{"compound": "Ga₂SrTe₄", "space_group": "Cccm", "method": "HSE06", "theoretical band gap [eV]": 1.19, "experiment": "Ga2SrTe4 (I4/mcm): band gap = 0.93 eV (powder, 295 K, diffuse reflectance)"}
{"compound": "VCo2Ni", "space_group": "R-3m", "system": "(0001) surface, 12.0 Å film", "method": "r2SCAN", "remark": "doubtful", "theoretical band gap [eV]": 0.00}
{"compound": "FrLi2As", "space_group": "Pmmn", "system": "(010) surface, 17.6 Å film", "method": "BLYP", "theoretical band gap [eV]": 0.30}
{"compound": "Li₂N₂Ti (112̄0) surface", "space_group": "P3̄m1", "system": "9.1-Å-thick slab", "method": "HSE06", "theoretical band gap [eV]": 2.55}
{"compound": "Mg4Ir2GeSi", "space_group": "P-6m2", "method": "r2SCAN", "theoretical band gap [eV]": 0.00}
{"compound": "Ag₄LiPdPt₁₀", "space_group": "Cmmm", "method": "r2SCAN", "theoretical band gap [eV]": 0.00}
{"compound": "CuRh₃Zn₂ (010) surface", "space_group": "Cmmm", "system": "18.9-Å-thick slab", "method": "HISS", "theoretical band gap [eV]": 0.00}
{"compound": "Ca4Ga2Al", "space_group": "R-3m", "method": "HSE06", "theoretical band gap [eV]": 0.00}